First-principles data

Compound & Symmetry & Case & Theory & Volume per atom [Å^3/atom] & experiment \\
\hline
Pb4CdSTe4 & R-3m & at 8 GPa & CHGNet 0.3.0 (machine-learned potential) & 28 & - \\
Rb$_{3}$LaI$_{6}$ & #12 & - & r2SCAN & 53 & - \\
CdSiBi$_{2}$ & #122 & -1% uniaxial deformation along [100] & LDA & 32 & - \\
HfZr$_{4}$Ga & #123 & - & PET-MAD-S 1.6 (machine-learned potential) & 22 & - \\
Pt3Al & Pm-3m & -2.25% uniaxial strain along [111] & r2SCAN & 15 & - \\
barium molybdate & #11 & - & mBEEF & 18 & BaMoO4 (I41/a): volume = 16.67 Å³/atom (298 K, diffraction) \\
InOCl & Pmmn & - & HSE06+D3(BJ) & 19 & - \\
PSeCl & P3m1 & - & PET-OMat-S+D3(BJ) (machine-learned potential) & 22 & - \\